crystal; space group; system; theory; mean atomic volume [Å³/atom]; experiment
SnMo3SSe7; #6; -; r2SCAN+D3(BJ); 21.6; -
MnP-type rhodium germanide; -; -; r2SCAN+rVV10; 15.0; volume = 15.01 Å³/atom (diffraction)
Au2SnBi intermetallic; #59; -; DFT (r2SCAN); 24.3; -
lead hafnate (PbHfO3); #99; -; DFT (PBEsol); 14.0; PbHfO3 (Pbam): volume = 14.10 Å³/atom (100 K, diffraction)
FrInCu2S2; C2/m; -; DFT (PBEsol); 29.1; -
KSbI4; #12; -0.75% biaxial strain in the (100) plane; r2SCAN+D3(BJ); 42.6; -
HgB2C8N8; #164; at 1 GPa; rev-vdW-DF2; 15.8; -
InB3Al4N8; #160; -; PET-OMat-S (machine-learned potential); 9.5; -
Ga2Al3BAs6; #8; -1.2% biaxial strain in the (010) plane; DFT (r2SCAN); 20.9; -
HfFeAuSi2; I-4m2; -; hybrid DFT (HSE06); 14.7; -
NbRu8; I4/mmm; -; SevenNet-0 (machine-learned potential); 14.6; -
lanthanum disilicate (La2Si2O7); #12; -; HSE12; 14.6; La2Si2O7 (P-1): volume = 13.17 Å³/atom (diffraction)
cadmium selenide (CdSe); #225; +1.5% uniaxial strain along [001]; MS2; 22.9; unstrained CdSe (P63mc): volume = 28.05 Å³/atom (diffraction)
NbTa4PtAl2 intermetallic; #6; -; HSEsol+SOC; 16.4; -
MgSn3PbSe5 (magnesium tin lead selenide); #8; +0.5% uniaxial strain along [001]; PET-MAD-S 1.6 (machine-learned potential); 26.8; -
CdHg3STe3; #38; +2% biaxial strain in the (001) plane; DFT (PBEsol); 32.4; -
ZnSnSeTe; I-4m2; -; DFT (PBEsol); 24.8; -
Ti2ZrRuN4 (titanium zirconium ruthenium nitride); #187; -; PET-OMat-S (machine-learned potential); 10.6; -
Sc2OsNi; P4/mmm; -; BEEF-vdW; 16.4; -
Mg4Be3S6Se; R3m; -; hybrid DFT (HSE06); 19.3; -
Sc3Al intermetallic; #221; -; DFT (PBEsol); 20.9; -
GdMnRuSn2 intermetallic; #119; -; DFT (PBEsol); 20.5; -
TaV2Nb2Si10 (tantalum vanadium niobium silicide); #139; -; PET-OMat-S (machine-learned potential); 14.1; -
TaNb3As2N2; Cm; at 1.5 GPa; DFT (PBEsol); 13.7; -
PdPt4Ni3; I4/mmm; +1% biaxial strain in the (110) plane; DFT (PBEsol); 13.5; -
Ag2Cu4Ir; Imm2; -; SOGGA; 13.2; -
Rb2LiInH6 (rubidium lithium indium hydride); #225; -; DFT (r2SCAN); 14.4; -
ZrRuSi (zirconium ruthenium silicide); #62; -; DFT (r2SCAN); 16.1; ZrRuSi (P-62m): volume = 15.78 Å³/atom (diffraction)
AuBi intermetallic; #194; -; r2SCAN+SOC; 25.8; -
Mg3PN3; #194; at 4.5 GPa; AM05; 12.8; -
Hf3B4 (hafnium boride); #71; at 10 GPa; DFT (r2SCAN); 11.1; -
Ag2AlInS2Te2; C2; -; DFT (PBEsol); 26.5; -